Simulation summary

## Cs<sub>5</sub>AgBr<sub>4</sub> in I4/mmm, no. 139
PBEsol results
volume per atom: 47 A^3/atom

## CuNiGe<sub>4</sub> in R-3m, no. 166
PBEsol results
volume per atom: 16 A^3/atom

## K<sub>2</sub>CdBr<sub>2</sub>Cl<sub>2</sub> in C2/m, no. 12, -1.5% biaxial strain parallel to (001)
LDA results
volume per atom: 28 A^3/atom

## Mg4SSe3 in Pm-3m, at 9 GPa
r²SCAN results
volume per atom: 18 A^3/atom

## Zr<sub>2</sub>Ta<sub>2</sub>Cu in I4/mmm, no. 139
r²SCAN results
volume per atom: 19 A^3/atom

## BaLu<sub>2</sub>Ag<sub>3</sub> in P4/mmm, no. 123
r²SCAN results
volume per atom: 25 A^3/atom

## TaNbPt2Pd8 in C2/m
rev-vdW-DF2 results
volume per atom: 15 A^3/atom

## Mo<sub>3</sub>Cu in Cmmm, no. 65
r²SCAN results
volume per atom: 15 A^3/atom

## hexagonal WSi2 in P6222, +2% biaxial strain in the (10-10) plane
optB88-vdW results
volume per atom: 14 A^3/atom
experiment: unstrained WSi2 (I4/mmm): volume 13.48 Å³/atom (diffraction)

## H<sub>4</sub>SnP<sub>2</sub>F<sub>2</sub> in C2/m, no. 12, -3% biaxial strain parallel to (001)
r²SCAN+D3(BJ) results
volume per atom: 14 A^3/atom

## In3BPSb3 in R3m
SG4 results
volume per atom: 28 A^3/atom

## MgAg<sub>2</sub>SnSe<sub>4</sub> in I-4, no. 82
PBEsol results
volume per atom: 27 A^3/atom

## Hf<sub>2</sub>Zr<sub>2</sub>S<sub>3</sub>Se<sub>5</sub> in P3m1, no. 156, +1.5% biaxial strain parallel to (0001)
rev-vdW-DF2 results
volume per atom: 24 A^3/atom

## ordered In<sub>0.25</sub>Al<sub>0.75</sub>N in P3m1, no. 156
PBEsol results
volume per atom: 12 A^3/atom

## HfRh2Fe in P4/mmm
HSE06 results
remark: not the ground state
volume per atom: 15 A^3/atom

## ordered Zn<sub>0.5</sub>Hg<sub>0.5</sub>S in P3m1, no. 156
r²SCAN results
volume per atom: 23 A^3/atom

## MgZn3Se3Te in P3m1
PBEsol results
volume per atom: 25 A^3/atom

## VIr<sub>2</sub>Zn in P4/mmm, no. 123, P = 4 GPa
HSE06 results
volume per atom: 13 A^3/atom

## half-Heusler TaPtGa
MS2 results
volume per atom: 18 A^3/atom

## Ba<sub>4</sub>AsI<sub>5</sub> in C2/m, no. 12
PBEsol results
volume per atom: 47 A^3/atom

## Mo<sub>6</sub>B<sub>3</sub>C in Amm2, no. 38, -1.5% biaxial strain parallel to (001)
PBEsol results
volume per atom: 11 A^3/atom

## Nb<sub>4</sub>Co in Fmmm, no. 69
HSE06 results
volume per atom: 16 A^3/atom

## SnGe5P6 in Cm, at 1.5 GPa
r²SCAN+D3(BJ) results
volume per atom: 22 A^3/atom

## CuAg<sub>8</sub> in I4/mmm, no. 139
r²SCAN+rVV10 results
volume per atom: 16 A^3/atom